| Formula | Symmetry | System | Functional | Remark | Result | measured |
|---|---|---|---|---|---|---|
| Mn | Im-3m | - | r²SCAN+rVV10 | - | net magnetization 0.00 Bohr magnetons per atom | - |
| Tl2Ag2GeTe4 | P2/c | (100) surface | r²SCAN+rVV10 | perhaps lowered by a distortion | specific surface energy 0.19 J m⁻² | - |
| Ni4Sc3Ge4 | Immm, no. 71 | - | r2SCAN | - | density ρ 6.67 g/cc; ΔE vs. competing phases -22 meV/atom; cohesive energy 4.96 eV/atom; density of states at the Fermi energy 0.46 per eV per atom | - |
| Ir5Ge7 | I4mm, no. 107 | - | r²SCAN, for the best-conducting or the mean polarisation | above a zero of ε1 at 0.53 eV that is too damped to count | first plasmon energy E_p (best-conducting or mean polarisation) 20.77 eV | - |
| Cr2MnK2Se6 | C2/m, no. 12 | - | r2SCAN | - | shear elastic modulus 23 GPa; Young modulus 58 GPa | - |
| CrP3O9 | Cc | - | r²SCAN+U | without LO-TO splitting | highest Γ-point phonon frequency 1335 cm-1 | - |
| Mg2Si (magnesium silicide) | Fm-3m, no. 225 | - | r2SCAN | - | shear elastic modulus 51 GPa; Young modulus 119 GPa | shear modulus 47.6 GPa (single crystal, isotropic average of measured single-crystal elastic constants), Young's modulus 120 GPa (antifluorite) |
| Bi2Ge2Se5 | P-3m1, no. 164 | - | HSE06 | - | theoretical energy gap 0.79 eV | - |
| ZB gallium arsenide | - | - | r²SCAN+rVV10, without spin-orbit coupling, over all directions | - | average electron effective mass 0.06 m₀ | electron mass 0.067 m_e (zinc blende, literature value) |
| TaAg3S4 | P-43m, no. 215 | - | Boltzmann equation in r²SCAN | - | fraction of the phonon thermal conductivity carried by interband tunneling at 300 K (r2SCAN BTE) 4.28 %; ratio of largest to smallest principal lattice thermal conductivity at 300 K from the phonon Boltzmann equation at the r²SCAN level 1.00; 300 K lattice thermal conductivity (LTC) in the lowest-κ direction from r2SCAN Boltzmann transport calculations 2.18 W/(m·K); mean ratio of phonon line width to phonon frequency at 300 K (DFT-BTE, r2SCAN) 6.13 %; lattice thermal conductivity (κ_xx + κ_yy + κ_zz)/3 at 300 K (r2SCAN, BTE) 2.18 W/(m·K); direction-averaged κ_L (r2SCAN, 300 K, 50 nm grains) 0.9 W/(m·K) | - |
| Ca3GaN3 | P63/m | - | ensemble Monte Carlo (on r²SCAN's valleys corrected by HSE06) | - | average electron transit velocity for the first 50 nm traveled in a 300 kV/cm field 2.23 10⁷ cm/s; electron drift velocity at 300 kV/cm 1.42 10⁷ cm/s | - |
| Zn2Ge2AsP3 | C2, no. 5 | - | r²SCAN+rVV10 | - | phononic thermal conductivity κ_ph parallel to the crystallographic a axis at 300 K from the BTE at the r2SCAN level 28.35 W/(m·K); κ_L along b at 300 K (r2SCAN, phonon BTE) 26.65 W/(m·K); lattice thermal conductivity along the c axis at 300 K (BTE, r2SCAN) 30.69 W/(m·K); MFP below which phonons contribute 50% of κ_lat at 300 K (r²SCAN, BTE) 374.6 nm; κ_L (avg., isotopically pure, 300 K, r2SCAN-BTE) 30.52 W/(m·K); τ_4ph⁻¹/τ_tot⁻¹ for heat-carrying modes (r2SCAN-BTE, T = 300 K) 7.6 % | - |
| Sb2S3 (antimony trisulfide) | Pnma, no. 62 | (201) surface plane | r²SCAN+rVV10 | - | specific surface energy 0.30 J m⁻² | - |
| MnP-type molybdenum monoarsenide | - | - | r2SCAN | - | mean atomic volume 16.3 A^3/atom | - |
| Pd3Te4 | P-3m1, no. 164 | - | r²SCAN+rVV10 | - | density ρ 8.68 g/cc; ΔE vs. competing phases 16 meV/atom; cohesive energy 3.68 eV/atom; density of states at the Fermi energy 0.48 per eV per atom | - |
| cubic BAs | F-43m | - | Boltzmann equation in r²SCAN | - | fraction of the phonon thermal conductivity carried by interband tunneling at 300 K (r2SCAN BTE) 0.04 %; ratio of largest to smallest principal lattice thermal conductivity at 300 K from the phonon Boltzmann equation at the r²SCAN level 1.00; κ_lat along the lowest-conductivity axis (T = 300 K, r²SCAN) 1408.40 W/(m·K); mean ratio of phonon line width to phonon frequency at 300 K (DFT-BTE, r2SCAN) 0.03 %; lattice thermal conductivity (κ_xx + κ_yy + κ_zz)/3 at 300 K (r2SCAN, BTE) 1408.43 W/(m·K) | thermal conductivity 1200 W/(m K) (300 K) |
| orthorhombic κ-gallium oxide | - | - | TASK | - | theoretical difference between the minimum direct gap and the fundamental gap with the TASK functional 0.00 eV | - |
| Ir3ScB2 | P6/mmm, no. 191 | - | r2SCAN | - | density ρ 13.85 g/cc; ΔE vs. competing phases 59 meV/atom; cohesive energy 6.96 eV/atom; density of states at the Fermi energy 0.14 per eV per atom | - |
| Li3Mn3Ti2O10 | P-1 | - | r²SCAN+U | - | bulk modulus K 109 GPa | - |
| Sc2Rh5ZnB2 | P4/mbm | - | linear response in r²SCAN | - | electron-phonon coupling strength 0.33 | - |
| ScCuS2 | P3m1, no. 156 | - | DD-r²SCANH with spin-orbit coupling | - | difference between the lowest direct and fundamental band gaps (E_dir − E_g) in DD-r2SCANH 0.71 eV | - |
| orthorhombic CrVO4 | Cmcm | - | r2SCAN | without scattering by spins | phononic thermal conductivity κ_ph parallel to the crystallographic a axis at 300 K from the BTE at the r2SCAN level 28.37 W/(m·K); κ_L along b at 300 K (r2SCAN, phonon BTE) 26.15 W/(m·K); lattice thermal conductivity along the c axis at 300 K (BTE, r2SCAN) 27.97 W/(m·K); κ_L (avg., isotopically pure, 300 K, r2SCAN-BTE) 27.64 W/(m·K); κ_L along the highest-κ direction at 300 K (r2SCAN, BTE) 28.37 W/(m·K) | - |
| GaZnCuSe3 | Cm, no. 8 | temperature: 600, bands: hse06, carriers: electrons, doping: 19 | phonons at Γ and the response to a field (r²SCAN+rVV10) | - | zero-frequency dielectric constant ε(0) given to AMSET 11.0; effective polar phonon frequency in energy units 30 meV | - |
| VMgO3 | Cmcm, no. 63 | temperature: 300, mass of: Mg, mass: 50.9 | Boltzmann equation in r²SCAN+U, with Mg's mass set to 50.9 | - | mean relative phonon linewidth at 300 K (BTE, r2SCAN+U, one element's mass changed) 2.08 %; relative coherence contribution to the lattice thermal conductivity at 300 K (BTE, r2SCAN+U, mass of one element modified) 2.78 %; 4ph share of the total scattering rate of heat-carrying phonons at 300 K (r2SCAN+U phonon BTE, mass substitution on one element) 18.7 %; κ-weighted median phonon MFP at 300 K with mass substitution on one element (Boltzmann transport, r2SCAN with Hubbard U) 68.0 nm | - |